Simulation summary

formula & space group & system & experimental value & method & remark & result \\
\hline
(100)-oriented ordered Zr0.5Ti0.5O2 surface & #113 & 9.4 Å film & - & HSE12 & - & electron affinity 3.8 eV \\
Ir3Ni & P4/mmm & - & - & r²SCAN & - & formation energy 0.0 eV/atom \\
LaNiO2 & P4/mmm & Cr substituting for Ni, 1 in 8 & - & r²SCAN & doubtful: differences from other cells or methods may come from unequal k-meshes, smearings or other settings & largest spin moment on one atom 2.735 μB \\
SrCa5Ag6 & #10 & neutral V_Ca defect (site 1 of 3), 24-atom cell & - & r²SCAN & - & density of states within about 0.4 eV of the Fermi level 0.592 states/eV per atom \\
(001)-oriented NbCoSi surface & #129 & 12.3 Å film & - & TM & - & surface energy 2.9 J/m2 \\
Cr4CoGaS8 & #216 & Bi_S defect (next to 1 Co and 3 Cr), 1 in 32 & - & r²SCAN & - & lattice constant a 10.01 Å; mean distance from the doped site to its 4 nearest neighbours 2.646 Å; change in volume per atom 2.265 % \\
Bi12SnO20 & #197 & Se_O defect (3-fold site), 1 in 20 & undoped Bi12SnO20 (I23): band gap 2.86 eV (powder, 295 K, diffuse reflectance) & HSE & - & calculated widest gap near the Fermi level 3.083 eV; calculated gap between filled and empty levels 3.083 eV \\
Ti4N & #65 & neutral V_Ti defect (15-fold site), 30-atom cell & - & DFT-LDA & - & density of states within about 0.4 eV of the Fermi level 1.090 states/eV per atom \\
Ga4NP2As & #6 & S_N defect, 1 in 4 & - & mBEEF & doubtful: it includes the strain energy of another functional's geometry & substitution energy -0.9 eV \\
(11-20)-oriented Co2NiCu3 surface & #156 & 3.7 Å film & - & vdW-DF-cx & - & density of states within about 0.2 eV of the Fermi level 1.079 states/eV per atom; spin polarisation near the Fermi level -68.11 %; largest spin moment on one atom 1.910 μB \\
Ca5N2Se2 & C2/m & - & - & GGA-PBEsol & - & volume 21 Å³/atom \\
Rh3Ga & Pm-3m & (111) surface, 13.1 Å film & - & r²SCAN & - & surface energy 1.6 J/m2 \\